Calculated properties

With HSE12, we obtain for K3BAs2 in C2/c a calculated band gap of 2.21 eV.

With HSE, we obtain for CaF2 in P63/mmc (under 8 GPa) a calculated band gap of 8.65 eV. Experimentally, CaF2 (Fm-3m) at ambient pressure has a band gap of 12.0 eV (approximate value).

Calculations on CClF3 in Cmc21 (under 3 GPa) with HSE06+D3 yield a calculated band gap of 8.82 eV.

Calculations on C6H20Cl2N2O10 in C2/c (under 1.5 GPa) with LDA yield a calculated band gap of 5.92 eV.

Calculations on PbCdSnTe3 in P3m1 (under biaxial strain of +1.2% in the (0001) plane) with HSE yield a calculated band gap of 0.35 eV.

With GW (G0W0@HSE06), we obtain for ordered Ba0.5Ca0.5AgAs in P-3m1 a calculated band gap of 0.50 eV.

With vdW-DF-C09, we obtain for KNbS2 in P-6m2 a calculated band gap of 0.84 eV.

With SCAN+rVV10, we obtain for Mn3Pt in P63/mmc a calculated band gap of 0.00 eV. In experiments on Mn3Pt (cubic L1_2, Pm-3m), the band gap is 0 eV (metallic, no gap).

With HISS, we obtain for rhombohedral Bi2Te3 in R-3m (+0.8% uniaxial strain along [0001]) a calculated band gap of 1.01 eV. Experimentally, unstrained Bi2Te3 (R-3m) has a band gap of 0.13 eV (298 K).

Calculations on CoAsS in P21/c with PBEsol+DMFT yield a calculated band gap of 0.00 eV. Experimentally, CoAsS (cobaltite, Pca21) has a band gap of 0.75 eV (298 K).

Calculations on CrO in P42/mmc (ε_biax = -2.4% in the (001) plane, all other strains zero) with HSE yield a calculated band gap of 2.97 eV.

With HSEsol, we obtain for 6R-TaSe2 in R3m (under biaxial strain of +0.5% in the (0001) plane) a calculated band gap of 0.00 eV. In experiments on unstrained TaSe2 (2H, P63/mmc), the band gap is 0 eV (a metal, no gap).

Calculations on Na4Al4As3P in P1 with HSE yield a calculated band gap of 0.91 eV.

Calculations on SbBPAs in R3m with HSE yield a calculated band gap of 0.00 eV.

With r2SCAN+rVV10, we obtain for NbAg3 in P4/nmm (-1.5% uniaxial strain parallel to [001]) a calculated band gap of 0.00 eV.

Calculations on ordered In0.5Al0.5Sb0.5As0.5 in R3m with HSE yield a calculated band gap of 0.21 eV.

With HSE, we obtain for TaTi3Bi2P2 in P3m1 a calculated band gap of 0.00 eV.

With evGW0@r2SCAN, we obtain for AsSe2 in C2/m a calculated band gap of 1.09 eV.

Calculations on FeRu4In5 in P4/mmm (under 2.5 GPa) with MS-PBEl yield a calculated band gap of 0.00 eV.

With HSE, we obtain for GdAg2Zn in C2/c a calculated band gap of 0.00 eV.

With r2SCAN50, we obtain for Bi3SbSe2Te4 in Pm (-2% biaxial strain in the (010) plane) a calculated band gap of 1.94 eV.

With GGA-PBEsol, we obtain for RbPbGeO3F in P-6m2 (on the lattice of CsPbGeO3F) a calculated band gap of 2.88 eV.

Calculations on Sr2TcO4 in I4/mmm with r2SCAN+rVV10 yield a calculated band gap of 0.00 eV.

With r²SCAN, we obtain for KBiHf2O6 in R3 a calculated band gap of 3.91 eV.

With GGA-PBEsol, we obtain for Ti3Zr3VBi2 in P-62m (using the Hf3Zr3VBi2 cell parameters) a calculated band gap of 0.00 eV.

Calculations on Fe2TeS6 in P42/mnm with AM05 yield a calculated band gap of 0.00 eV.

With HSE, we obtain for Y2SnC in P63/mmc a calculated band gap of 0.00 eV.

With r²SCAN, we obtain for Nb2Mo2Cr6CoNi in P2/m a calculated band gap of 0.00 eV.

With HSE, we obtain for Heusler MnCo2Ge (ε_biax = +3% in the (001) plane, all other strains zero) a calculated band gap of 0.00 eV. Experimentally, unstrained MnCo2Ge (L21 Heusler, Fm-3m) has a band gap of 0 eV (metallic, no gap).

Calculations on Rh3ReAs4 in Pm (under biaxial strain of +2% in the (001) plane) with HSE yield a calculated band gap of 0.00 eV.

With revM11, we obtain for ZnSnSSe in P63mc a calculated band gap of 5.24 eV.

With r2SCANh, we obtain for CaHfPb2O6 in P4mm a calculated band gap of 2.20 eV.